DFT results

Task: estimate the r2SCAN result for Au [No. 12].
Answer: density of states N(E) averaged over approximately E_F ± 0.4 eV 0.276 states/eV per atom

Q: What does SevenNet-l3i5 (machine-learned potential) give for a (1 1 0)-oriented SrScCuTe3 surface [No. 63] (12.1 Å thick film)?
A: The surface energy is 0.37 J/m^2.

Q: What does r2SCAN+D3(BJ)-ATM give for MgBe2N2 [No. 164]?
A: The atomic volume is 7.5 A^3/atom.
When it is measured, the volume is 7.70 Å³/atom (diffraction).

Task: estimate the AM05 result for NbIr3 [No. 194].
Answer: atomic volume 14.6 A^3/atom
In experiments on NbIr3 (Pm-3m), the volume is 14.72 Å³/atom (diffraction).

Q: What does r2SCAN+D3(BJ) give for a (0 1 0)-oriented Li3OsO4 surface [No. 12] (4.3 Å thick film) (remark: not the ground state)?
A: The magnetic moment per atom is 0.21 Bohr magnetons per atom.

Q: What does HSE06 give for a (11-20)-oriented LaYNi4Sn2 surface [No. 187] (8.7 Å thick film)?
A: The calculated band gap is 0.00 eV.

Q: What does r2SCAN+D3(BJ) give for As incorporated on the Se sublattice (site 1 of 2) in Hg4SSe3 [No. 31] (site fraction 1/12)?
A: The substitution energy E_sub is 1.35 eV.

Task: estimate the HSE06 result for Te incorporated on the Ag sublattice in delafossite AgAlO2 [No. 166] (with 14.3% tellurium).
Answer: calculated largest energy gap near the Fermi level 1.792 eV and calculated ε(lowest unoccupied) − ε(highest occupied) 0.000 eV
Measurements on undoped AgAlO2 (3-layer polytype, R-3m) find a band gap of 3.2 eV (powder, diffuse reflectance).

Task: estimate the HSE06 result for a (1 1 0)-oriented Hf2NbCN2 surface [No. 107] (11.2 Å thick film).
Answer: density of states N(E) averaged over approximately E_F ± 0.2 eV 0.238 states/eV per atom

Q: What does HSE06 give for a (1 0 0)-oriented Ag5Al4 surface [No. 139] (8.7 Å thick film) (remark: doubtful)?
A: The work function is 4.22 eV.

Task: estimate the PET-OMAD-S (machine-learned potential) result for Ag4Cd2SnGeS8 [No. 6].
Answer: shear modulus (VRH average) 15.43 GPa, aggregate Young's modulus Y (VRH) 42.59 GPa, frequency of the highest optical mode at Γ in the computed cell 366.5 cm^-1, mixing energy relative to Ag2CdGeS4 and Ag2CdSnS4 in the Pmn21 structure 2.058 meV atom⁻¹, isotropic Poisson ratio (VRH) 0.380 and polycrystalline longitudinal elastic wave velocity v_l 4.000 km s⁻¹

Q: What does PBEsol give for YPd2Au8 [C2/m]?
A: The wavenumber of the lowest-lying optical phonon at the Brillouin zone centre (negative if imaginary) is 59.38 cm^-1.

Q: What does HSE06 give for TiOsRuSi [No. 216]?
A: The calculated largest energy gap near the Fermi level is 0.782 eV and the calculated ε(lowest unoccupied) − ε(highest occupied) is 0.782 eV.

Q: What does PBEsol give for a (1 0 1)-oriented Sc2Sb surface [No. 129] (7.3 Å thick film)?
A: The density of states N(E) averaged over approximately E_F ± 0.2 eV is 1.309 states/eV per atom.

Q: What does r2SCAN+rVV10 give for MnFe2ZnN [No. 123]?
A: The atomic volume is 11.3 A^3/atom.

Task: estimate the PBEsol result for a (0 1 0)-oriented BiNbO4 surface [No. 15] (16.8 Å thick film).
Answer: calculated E_g (direct) 2.606 eV
Experiment gives bulk BiNbO4 (P-1) a band gap of 3.36 eV (powder, diffuse reflectance).

Task: estimate the r2SCAN+rVV10 result for a (1 0 1)-oriented Pt4NiAg surface [No. 123] (10.7 Å thick film).
Answer: magnetic moment per atom 0.30 Bohr magnetons per atom

Task: estimate the vdW-DF3-opt2 result for TiMoSe4 [No. 8] (remark: doubtful: it includes the strain energy of another functional's geometry).
Answer: formation energy per atom -0.80 eV per atom

Q: What does LDA give for a (1 0 0)-oriented SrCoNiP2 surface [No. 119] (7.6 Å thick film) (remark: doubtful: it includes the strain energy of another functional's geometry)?
A: The surface energy is 1.20 J/m^2.

Task: estimate the PBEsol result for a (10-10)-oriented Y3Ag2Al surface [No. 164] (17.5 Å thick film).
Answer: density of states N(E) averaged over approximately E_F ± 0.2 eV 0.801 states/eV per atom

Task: estimate the r2SCAN result for a (1 1 0)-oriented Ca5Au4In surface [No. 123] (10.1 Å thick film).
Answer: work function 2.91 eV

Task: estimate the HSE06 result for a (0 1 0)-oriented Sr2UCu2S5 surface [No. 12] (7.8 Å thick film).
Answer: valence band maximum below the vacuum level 4.51 eV

Q: What does r2SCAN+rVV10 give for PdFeCl4 [No. 82]?
A: The maximum atom-resolved spin moment is 3.631 μB.

Task: estimate the PBEsol result for a (100) film of LaZnGa3 (about 9 Å thick).
Answer: work function 4.10 eV